Calculated properties

Task: estimate the PBEsol result for Ti3Hf2SiCN3 in Imm2, No. 44 (external pressure of 1.5 GPa).
Answer: density of electronic states g(E) within roughly 0.2 eV on either side of the Fermi level 0.406 states/eV per atom

Measurements on unstrained Sn4As3 (R-3m) find a = 4.087, c = 36.045 Å (X-ray diffraction).
Q: What does PBEsol give for Sn4As3 in R-3m, No. 166 (uniaxial strain ∥ [1-100]: +3.6%)?
A: The lattice constant a is 4.184 Å, the cell length c is 35.45 Å, the density ρ is 6.646 g/cc, the average nearest-neighbour interatomic distance is 2.807 Å, the minimum distance from Sn to its nearest neighbors is 2.770 Å and the largest Sn–ligand distance in the first coordination shell is 3.045 Å.

Task: estimate the PBE result for ordered PdNiSi0.5Ge1.5 in Pm, No. 6 (ε_biax = +2.4% in the (001) plane).
Answer: density of electronic states g(E) within roughly 0.2 eV on either side of the Fermi level 0.303 states/eV per atom, strain energy 8.626 meV per atom and mean in-plane normal stress in the tension-positive convention 3.671 GPa

Q: What does r2SCAN give for beta-quartz GeO2 (remark: doubtful)?
A: The E − E(Fd-3m) is -59.75 meV per atom.